DFT results

crystal & space group & method & remark & calculated band-gap energy [eV] & experiment \\
\hline
C$_{22}$H$_{14}$N$_{4}$O$_{4}$ & #2 & r2SCAN+rVV10 & - & 1.41 & - \\
C$_{8}$H$_{10}$Cl$_{3}$PTi & #2 & HSE06 & - & 3.16 & - \\
Sc$_{2}$MnNi$_{9}$ & #123 & r2SCAN & - & 0.00 & - \\
I-Cu$_{2}$MoS$_{4}$ & - & HSE06 & - & 1.89 & - \\
Cd3BeTe4 & I-42m & HSE06 & - & 2.07 & - \\
Mg$_{2}$AuGa$_{3}$ & #25 & r2SCAN & - & 0.00 & - \\
Sc$_{4}$Ru$_{2}$CuZn & #166 & r2SCAN & - & 0.00 & - \\
SrNdAgSe2S & Cmcm & HSE06 & 4f levels left out & 2.09 & - \\
La7Pt3 & P63mc & r2SCAN & - & 0.00 & - \\
Hf$_{6}$FeAl$_{2}$ & #189 & r2SCAN & - & 0.00 & - \\
CuIn$_{2}$AsS$_{2}$ & #119 & HSE06 & - & 0.64 & - \\
BiCd$_{2}$SbO$_{6}$ & #146 & HSE06 & - & 3.23 & - \\
LiSnF$_{5}$ & #15 & HSE06 & - & 7.26 & - \\
C$_{28}$H$_{34}$CuN$_{4}$O$_{6}$ & #2 & HSE06 & - & 3.89 & - \\
Li$_{4}$ScF$_{7}$ & #216 & HSE06 & - & 9.63 & - \\
RbAgCu$_{2}$I$_{4}$ & #23 & HSE06 & - & 3.44 & - \\
ordered Cs$_{0.5}$Rb$_{0.125}$K$_{0.375}$Cl & R$\bar{3}$m, #166 & HSE06 & - & 6.31 & - \\
CsBiCd$_{2}$Br$_{8}$ & #12 & r2SCAN+rVV10 & - & 2.96 & - \\
Tl$_{2}$TcBr$_{2}$Cl$_{4}$ & #139 & HSE06 & - & 2.66 & - \\
Ba3LaSn2O9 & P-3m1 & HSE06 & - & 0.00 & - \\
K$_{2}$Se$_{3}$ & #36 & HSE06 & - & 1.50 & - \\
CdZn$_{3}$O$_{4}$ & #156 & HSE06 & - & 1.70 & CdZn3O4 (alloy, P63mc): band gap 2.46 eV (film, near-band-edge luminescence) \\
FeCrO$_{2}$Br$_{2}$ & #25 & HSE06 & - & 2.26 & - \\
SrAl3CmO7 & Cmm2 & HSE06 & - & 5.44 & - \\